First-principles data

PET-OMat-S (machine-learned potential) run on MnFeCo3Ni3 (space group P4mm) finished: volume per atom = 11.1 Å³ per atom
rigid-ion Morse (force field) run on Ca2TiSnO6 (space group P4/mmm, #123) (remark: without LO-TO splitting) finished: ω_max(Γ) = 836 cm⁻¹
r2SCAN run on NiCu3 (space group Cmmm, #65), at a pressure of 6 GPa finished: a = 2.643 Å, cell parameter along the b axis = 4.051 Å, cell parameter along the c axis = 8.118 Å, density = 9.526 g/cm^3, mean nearest-neighbor separation = 2.406 Å, shortest Ni–X distance (X in the first shell) = 2.402 Å
MACE-MPA-0 (machine-learned potential) run on thortveitite-type yttrium disilicate, uniaxial [010] strain of +1.5% finished: volume per atom = 13.5 Å³ per atom; vs measured: unstrained Y2Si2O7 (C2/m): volume 12.92 Å³/atom (280 K, diffraction)
PBE run on AgSbSeTe (space group P3m1, #156) finished: calculated band gap Eg = 0.00 eV
revTPSS run on yttrium chromite (YCrO3) (space group Pnma, #62), -2% (100) biaxial strain (remark: not the ground state; doubtful: the result may have an error that comes from the set-up or the analysis) finished: effective mass of electrons = 1.49 m₀
LDA run on Al3As2Sb (space group P3m1, #156) finished: harmonic average of the effective mass of holes over crystal directions = 0.232 m₀, G_Hill = 36.59 GPa, E_VRH = 93.03 GPa, elastic stiffness coefficient c11 = 122.7 GPa, elastic stiffness coefficient c12 = 42.59 GPa
optB88-vdW run on BaCa2Sn3O9 (space group P4/mmm, #123) finished: formation energy from the elements = -2.42 eV/atom
PBEsol run on PdAu (space group R-3m, #166), -0.5% (0001) biaxial strain finished: electronic DOS in a window of about ±0.2 eV centered on the Fermi energy = 0.649 states/eV per atom, Fermi-surface average of vF = 5.129 10⁵ m/s, E_strain = 0.543 meV/atom, ⟨σ∥⟩ (tension positive) = -1.348 GPa
r2SCAN run on KNaFeF4 (space group I4mm, #107) finished: calculated band gap Eg = 1.32 eV
PW91 run on TiSnSe4, sheet, -0.75% biaxial strain in its plane finished: electronic DOS in a window of about ±0.2 eV centered on the Fermi energy = 0.215 states/eV per atom
PBEsol run on VMnC (space group I-4m2, #119) finished: volume per atom = 10.0 Å³ per atom
PBEsol run on W2Mo2BP (space group P21, #4) finished: electronic DOS in a window of about ±0.4 eV centered on the Fermi energy = 0.539 states/eV per atom
PBE run on CuRu3 (space group R-3m), on the lattice of CuAl3 finished: electronic DOS in a window of about ±0.2 eV centered on the Fermi energy = 1.098 states/eV per atom
r2SCAN+rVV10 run on HfWO4 (space group Cmmm), -0.5% biaxial strain in the (001) plane finished: electronic DOS in a window of about ±0.2 eV centered on the Fermi energy = 0.744 states/eV per atom
PBE run on Co2PdPtCu4 (space group P4mm, #99), at the lattice parameters of Co2NiPtCu4 finished: mean nearest-neighbor separation = 2.525 Å, average Pd-site bond length (12 nearest neighbors) = 2.620 Å
HSE06 run on SnSi3O8 (space group C2/m, #12) finished: calculated band gap Eg = 5.31 eV
MACE-MPA-0 (machine-learned potential) run on WTi3Si2V2 (space group Pm, #6) (remark: doubtful) finished: softest optical mode frequency at q = 0 (negative if unstable) = 72.71 cm⁻¹
PBE+D3(BJ) run on Sn2PtS5Se (space group P3m1, #156), uniaxial [0001] strain of +1% finished: effective mass of electrons = 0.38 m₀
PET-MAD-S 1.6 (machine-learned potential) run on TaAl (space group Cmmm, #65) finished: volume per atom = 16.4 Å³ per atom
LAK run on IrPtNi6Si8 (space group Pm, #6) finished: electronic DOS in a window of about ±0.4 eV centered on the Fermi energy = 0.259 states/eV per atom
PET-OMat-S (machine-learned potential) run on Cu2ZnPbS4 (space group I-4, #82) finished: formation energy from the elements = -0.38 eV/atom
GFN1-xTB (tight binding) run on SnGeSi3 (space group R3m, #160), -1% (0001) biaxial strain finished: volume per atom = 24.0 Å³ per atom
PBE run on HfRhGe (space group P-62m) finished: electronic DOS in a window of about ±0.2 eV centered on the Fermi energy = 0.687 states/eV per atom